compound & space group & case & functional & remark & result & experiment \\
\hline
ScPb2VO6 & No. 123 & - & GGA-PBEsol & - & N(E) within ~0.2 eV of EF 0.074 states/eV per atom & - \\
Pt8Al & I4/mmm & - & r²SCAN & - & N(E) within ~0.2 eV of EF 0.861 states/eV per atom & - \\
sodium antimony disulfide (NaSbS2) & No. 12 & - & r²SCAN & - & unit-cell edge length a 12.71 Å; unit cell dimension b 5.548 Å; c 5.866 Å; mass density 3.729 g/cc; average nearest-neighbour interatomic distance 2.580 Å; angle between the a and c axes of the conventional cell 116.0 deg & NaSbS2 (β, NaCl type, high-temperature modification, Fm-3m): density 3.6 g/cm³ (X-ray density) \\
Ga4Al3P3Sb4 & No. 160 & - & SevenNet-0 (machine-learned potential) & - & lowest optical phonon frequency at Γ (imaginary shown as negative) 19.91 cm^-1 & - \\
Hf2Sn3S6Se4 & No. 156 & at 2 GPa & DFT-LDA & - & directional harmonic mean hole mass ⟨1/mh*⟩⁻¹ 0.291 m_0 & - \\
Au4SnGeSb2 & No. 74 & Imma atomic arrangement with 46% mixed pairs & vdW-DF-C09 & - & computed band gap Eg 0.0 eV & - \\
Sc4RuCo & No. 123 & - & DFT-LDA & - & N(E) within ~0.2 eV of EF 0.818 states/eV per atom; spin polarization near the Fermi level -5.10 %; max. atomic spin moment ms 0.327 μ_B; magnetocrystalline anisotropy energy (positive for an easy axis) 0.000 meV per atom; K_MCA (> 0 for an easy axis) 0.000 MJ/m³; orbital moment m_orb of the most strongly magnetic element 0.019 μ_B & - \\
ZrNi2Cu & No. 139 & - & SevenNet-0 (machine-learned potential) & - & E_form -0.3 eV per atom & - \\
CsLi3Ta4Se12 & No. 204 & - & MACE-MPA-0 (machine-learned potential) & - & cell volume per atom 24 Å3/atom & - \\
LaAu4Ag & F-43m & - & GGA-PBEsol & - & Poisson's ratio (Hill) 0.383; polycrystalline longitudinal sound velocity 3.435 km s⁻¹; transverse sound velocity vt of the polycrystalline aggregate 1.494 km s⁻¹; θD from elastic constants 185.7 K & - \\
Hf5N4 & No. 87 & (110) plane strained biaxially by -3.6% & r²SCAN & - & c 4.394 Å; mass density 14.35 g/cc; average nearest-neighbour interatomic distance 2.180 Å; shortest center-to-vertex distance in the N coordination polyhedron 2.158 Å; longest center-to-vertex distance in the N coordination polyhedron 2.300 Å; out-of-plane strain normal to (110) 2.988 % & - \\
Cd5Hg3Se6Te2 & No. 160 & uniaxial strain ∥ [1-100]: -1.5% & HISS & - & computed minimum direct energy gap 0.466 eV; total energy per atom referenced to zero strain 1.112 meV per atom; uniaxial stress (tension positive) -0.755 GPa & - \\
Pb2Zn2Se3Te & No. 156 & - & GGA-PBEsol & - & mass density 6.301 g/cc; average nearest-neighbour interatomic distance 2.647 Å; unit-cell edge length a 4.098 Å; c 16.48 Å; mean bond length between the Pb site and its 4 nearest neighbours 2.995 Å & - \\
Ge2Sn2STe3 & No. 123 & - & vdW-DF2 & - & cell volume per atom 32 Å3/atom & - \\
ordered PbSe0.5S0.5 & No. 123 & (001) plane strained biaxially by -0.75% & DFT-LDA & doubtful: the gap is so narrow that the bands may be crossed or inverted & computed minimum direct energy gap 0.136 eV & unstrained PbSe0.5S0.5 (alloy, Fm-3m): band gap 0.33 eV (300 K) \\
W4BC & P2/c & -0.75% biaxial strain in the (100) plane & GGA-PBEsol & - & cell volume per atom 13 Å3/atom & - \\